- LiV3N4 [Cmmm]: r2SCAN total magnetic moment per atom 0.04 μ_B/atom
- Li3NbO4 [C2]: DD-r2SCANH with spin-orbit coupling calculated E_gap 5.60 eV
- PbAs2O6 [P-31m], temperature: 300: Boltzmann equation in r2SCAN r2SCAN BTE lattice thermal conductivity at 300 K, averaged over x, y and z 7.99 W/(m K)
- chalcopyrite ZnGeAs2, start: r²SCAN: GW (G0W0@r2SCAN) calculated E_gap 1.12 eV [experiment: band gap = 1.15 eV (chalcopyrite, 300 K)]
- ScBC [P-6m2]: PBEsol density 4.29 g/cm³, total density of states (TDOS) at EF 0.10 per eV per atom
- BAsS4 [I-4]: PBEsol calculated minimum direct energy gap 1.55 eV
- K4CdSb2 [R-3m]: r2SCAN+rVV10 εs 7.6
- RbHgGeF7 [Cmcm]: r2SCAN cell volume per atom 17.0 A^3/atom
- LiVN2 [I-42d]: r2SCAN+rVV10 density 3.21 g/cm³, cohesive energy (E_coh) 5.06 eV per atom
- ScZrN2 [I4_1/amd]: r2SCAN E_form -2.10 eV per atom
- Te2O5 [P2_1]: DD-RSH-CAM with spin-orbit coupling calculated energy by which the lowest direct gap exceeds the band gap with the DD-RSH-CAM functional 0.22 eV
- TaN [I4_1md]: r2SCAN cell volume per atom 10.8 A^3/atom [experiment: TaN (P6/mmm): volume = 11.31 Å³/atom (diffraction)]
- Cs2Ti2O5 [R-3m]: HSE06 calculated minimum direct energy gap 4.78 eV
- LaMg2As2 [P-3m1]: r2SCAN total magnetic moment per atom 0.00 μ_B/atom
- Ba2TaSbO6 [R3]: r2SCAN electron band mass 1.32 m_0
- CaLa2H4O2 [Imm2]: r2SCAN calculated minimum direct energy gap 3.14 eV
- NaTl2 [P6/mmm]: r2SCAN density 8.43 g/cm³, cohesive energy (E_coh) 1.85 eV per atom, total density of states (TDOS) at EF 0.493 per eV per atom
- BaSrTi2O6 [Cm]: r2SCAN+rVV10 total magnetic moment per atom 0.00 μ_B/atom
- Rb2Tl2GeO4 [P21/c]: r2SCAN+rVV10 E_form -1.48 eV per atom
- BiI2Cl [C2/m]: r2SCAN+D4, averaged at 300 K average hole effective mass 1.65 m_0
- LuAl [Pnma]: r2SCAN+rVV10 cell volume per atom 23.2 A^3/atom
- CsCl3 [Pnma]: r2SCAN+rVV10 bulk modulus 14 GPa
- Na2Pd4TlIn [P4/mmm]: r2SCAN r2SCAN full-QHA average linear CTE at 300 K 24.4 ×10⁻⁶ K⁻¹, proportion of the positive part of the thermal expansion coefficient α at 300 K cancelled by phonons with Grüneisen parameter γ < 0, from the r2SCAN functional 0.0 %, Eα² at 300 K (Young's modulus E, mean linear CTE α from r2SCAN) 39.7 J/(m³ K²)
- TlCa2SbTe4 [Cmmm]: LDA cell volume per atom 30.8 A^3/atom